[SCAN] RhIrAl2 intermetallic (P4/mmm, #123), using the RhNiAl2 cell parameters: calculated electronic band gap = 0.00 eV
[GW (G₀W₀@PBE)] MgO (Fm-3m): calculated electronic band gap = 7.17 eV; vs expt.: band gap 7.8 eV
[r2SCAN meta-GGA] copper, +1% uniaxial deformation along [111]: calculated electronic band gap = 0.00 eV; vs expt.: unstrained Cu (Fm-3m): band gap 0 eV (a metal, no gap)
[GW (G₀W₀@PBE)] anatase-type SnO2 (I41/amd): calculated electronic band gap = 3.16 eV; vs expt.: SnO2 (phase not stated): band gap 3.6 eV (macroscopic bulk)
[DFT (PBEsol)] H-phase Ti2CS, under biaxial strain of -1% in the (0001) plane: calculated electronic band gap = 0.00 eV; vs expt.: unstrained Ti2CS (MAX phase, P63/mmc): band gap 0 eV (a metal, no gap)
[r2SCAN meta-GGA] AuZn intermetallic (Pm-3m, #221), using the CuZn cell parameters: calculated electronic band gap = 0.00 eV; vs expt.: unstrained AuZn (CsCl type, Pm-3m): band gap 0 eV (a metal, no gap)
[DFT-LDA] body-centered tetragonal indium, under biaxial strain of +1.5% in the (001) plane: calculated electronic band gap = 0.00 eV; vs expt.: unstrained In (I4/mmm): band gap 0 eV (a metal, no gap)
[DFT (PBEsol)] GaBP2 (P3m1, #156): calculated electronic band gap = 0.24 eV